Calculated properties

HfZrO in P3m1, (11-20) surface, 6.5 Å film
functional: vdW-DF2
theoretical band gap: 0.0 eV

IrB in P4/nmm
functional: HISS
theoretical band gap: 0.0 eV

Y3CuAl5 in P-62m, (10-10) surface, 12.0 Å film
functional: HSE06 hybrid DFT
theoretical band gap: 0.0 eV

Y2RuFe3 in P63/mmc, (10-10) surface, 4.4 Å film
functional: HSE06 hybrid DFT
theoretical band gap: 0.0 eV

Ag<sub>2</sub>Al(010) in P2<sub>1</sub>/m, #11, 6.0 Å thick layer
functional: TM
theoretical band gap: 0.0 eV

Rh<sub>4</sub>Al(110) in I4/m, #87, 12.6 Å thick layer
functional: HISS
theoretical band gap: 0.0 eV

TiGa2, (001) film, about 12 Å thick, with Ge for the outermost Ga
functional: HSE06 hybrid DFT
theoretical band gap: 0.0 eV

MgMnBi<sub>2</sub>S<sub>4</sub>Cl<sub>2</sub> in C2/m, #12
functional: HSE06 hybrid DFT
remark: not the ground state
theoretical band gap: 2.4 eV

TaRh<sub>3</sub> in P6<sub>3</sub>/mmc, #194
functional: PBEsol+DMFT
theoretical band gap: 0.0 eV

In2Al2PSb3 in Cmm2
functional: HSE06 hybrid DFT
theoretical band gap: 0.9 eV

diamond cubic elemental tin(311), H-passivated thin film, t = 9.9 Å
functional: PBEsol+D3(BJ)
theoretical band gap: 0.6 eV
measured: bulk Sn (Fd-3m): band gap = 0 eV (at an unstated temperature)

D019 MoCo3 in P63/mmc, (0001) surface, 8.1 Å film
functional: GGA-PBEsol
theoretical band gap: 0.0 eV